Computed values

orthorhombic Zn3SSe2 (space group Cmc2_1, #36) was studied in PBEsol, where its cell volume per atom equals 21.3 Å^3/atom.

Within PBE, triclinic Sn4S7O (space group P1, #1) is found to have a cell volume per atom of 21.7 Å^3/atom.

Within PET-OMAD-S (machine-learned potential), Pt2GeSi (space group Pmn21) is found to have a cell volume per atom of 15.5 Å^3/atom.

Within LDA, triclinic Sr3CaZn2W2O12 (space group P1, #1) is found to have a cell volume per atom of 11.9 Å^3/atom.

orthorhombic K2NiAs2 (space group Cmcm, #63) was studied in PET-OMat-S+D3(BJ) (machine-learned potential), where its cell volume per atom equals 25.0 Å^3/atom. In experiments on it, the volume is 26.32 Å³/atom (diffraction).

Within PBE, Na3CuI4 (space group P-43m) is found to have a cell volume per atom of 40.6 Å^3/atom.

monoclinic Li2H2SeO5 (space group P2_1, #4) was studied in PBEsol, where its cell volume per atom equals 11.2 Å^3/atom. In the lab, it shows a volume of 11.30 Å³/atom (293 K, diffraction).

B3 aluminum antimonide was studied in PET-MAD-S 1.6 (machine-learned potential), where its cell volume per atom equals 29.6 Å^3/atom. Measurements on it find a volume of 28.86 Å³/atom (diffraction).

triclinic SnGe2S5O (space group P1, #1) was studied in MACE-MPA-0+D3(BJ) (machine-learned potential), where its cell volume per atom equals 22.8 Å^3/atom.

Within LDA, GeSb2Se2Te2 (space group R3m) is found to have a cell volume per atom of 27.1 Å^3/atom.

cubic Sc3GaN4 (space group Pm-3m, #221) was studied in PBEsol, where its cell volume per atom equals 10.8 Å^3/atom.

Within SevenNet-l3i5+D3(BJ) (machine-learned potential), Ag2Bi2TeSCl4 (space group Amm2) is found to have a cell volume per atom of 25.0 Å^3/atom.

Within PBE, tetragonal Ta2Co (space group I4/mcm, #140) is found to have a cell volume per atom of 15.6 Å^3/atom. Experiment gives it a volume of 15.49 Å³/atom (diffraction).

Within PBE, monoclinic HfSnO4 (space group P2_1/c, #14) is found to have a cell volume per atom of 12.9 Å^3/atom.

Within rev-vdW-DF2, 1T-titanium ditelluride is found to have a cell volume per atom of 26.7 Å^3/atom. Experiment gives TiTe2 (P-3m1) a volume of 26.76 Å³/atom (diffraction).

AgLiH4N2 (space group Fdd2) was studied in PET-MAD-S 1.6 (machine-learned potential) (remark: doubtful: it relaxed to a cell whose proportions differ from the given one's by over 8%), where its cell volume per atom equals 13.4 Å^3/atom.

rhombohedral CaMg3Te8 (space group R-3, #148) was studied in r²SCAN, where its cell volume per atom equals 31.1 Å^3/atom.

VNiSi (space group F-43m) was studied in PBEsol, where its cell volume per atom equals 13.3 Å^3/atom.

orthorhombic Pd2SiGe (space group Pmc2_1, #26) was studied in PBEsol, where its cell volume per atom equals 15.2 Å^3/atom.

orthorhombic Sb2SeS2 (space group Pnma, #62) was studied in MACE-MPA-0+D3(BJ) (machine-learned potential), where its cell volume per atom equals 25.1 Å^3/atom.

Within PBEsol, fcc palladium is found to have a cell volume per atom of 14.5 Å^3/atom. In experiments on it, the volume is 14.75 Å³/atom (diffraction).

Within PBEsol, orthorhombic CoFe (space group Cmmm, #65) is found to have a cell volume per atom of 10.9 Å^3/atom. In experiments on CoFe (Pm-3m), the volume is 11.66 Å³/atom (diffraction).

Within rigid-ion Morse (force field), orthorhombic Sc2MgZnAl2O8 (space group Imm2, #44) is found to have a cell volume per atom of 10.7 Å^3/atom.

Within PET-OMAD-S+D3(BJ) (machine-learned potential), zinc-blende ZnSe (space group F-43m) is found to have a cell volume per atom of 21.7 Å^3/atom. In experiments on it, the volume is 22.55 Å³/atom (diffraction).